First-principles data

C6P2O5 (P321) | PET-MAD, harmonic (on a structure that the potential relaxed and DFT didn't) | lowest optical phonon at Γ (negative if imaginary) by a learned potential -105 cm⁻¹ | highest phonon at Γ without the LO shift by a learned potential 1457 cm⁻¹ | lowest phonon among the waves that double the cell (negative if imaginary) by a learned potential -105 cm⁻¹ | most imaginary phonon (negative, or 0 if there is none) by a learned potential -105 cm⁻¹ | top of the phonon spectrum by a learned potential 1462 cm⁻¹
Ca₂(OH)₄·3H₂O (C2, #5) | DFT (r2SCAN) | net moment 0.00 μB/atom
MgAl2S4 (I-42m), no spin | DFT (r2SCAN) | energy of formation -1.37 eV/atom
IrSn₂ (Fm3̄m, #225) | DFT (r2SCAN) | shear modulus 34 GPa | Young's modulus 95 GPa
thortveitite-type In₂Si₂O₇, gap: HSE06, wavelength: 589, thickness: 500 | DFT (r2SCAN) | calculated Kane energy of the transition across the least direct gap 1.10 eV
Tl₃Cu₂O₄Br (P4/mmm, #123) | r2SCAN+rVV10 | calculated least direct gap 0.67 eV
NbBr₅ (C2/m, #12) | r2SCAN+rVV10 | volume 31.0 Å³/atom; vs experiment: NbBr5 (P-1): volume = 30.28 Å³/atom (215 K, diffraction)
Ti₂VAs₂ (I4/mmm, #139) | DFT (r2SCAN) | bulk modulus 139 GPa
Rb₂TlAlF₆ (F4̄3m, #216) | DD-r2SCANH with spin-orbit coupling | excess of the least direct gap over the band gap by DD-r2SCANH 0.00 eV
Cu₇B₆S₆ (R3̄, #148) | hybrid DFT (HSE06) | volume 14.6 Å³/atom
W₅C₄ (R3̄m, #166) | DFT (r2SCAN) | net moment 0.00 μB/atom
Cs3FeO4 (P-42m) | r2SCAN+U | largest atomic moment 2.32 μB | magnetisation 0.00 T | lead of parallel spins over the best other order -3 meV per magnetic atom